scandium(III) selenide, isolated sheet; PET-MAD-S 1.6+D3(BJ) (machine-learned potential); E_form -1.9 eV per atom
AgSbTe (space group Pnma); GGA-PBEsol; E_form 0.0 eV per atom
LiPdAu intermetallic (space group P-4m2), superlattice with a 2 + 2 repeat; PET-MAD-S 1.6 (machine-learned potential); bulk modulus B 91 GPa
iron cobalt ruthenium germanide FeCoRuGe (space group P3m1), superlattice with a 3 + 3 repeat; GGA-PBEsol; total magnetic moment per atom 1.2 μB/atom; vs measured: FeCoRuGe (F-43m): saturation moment per atom = 1.25 μB (5 K, isothermal magnetisation)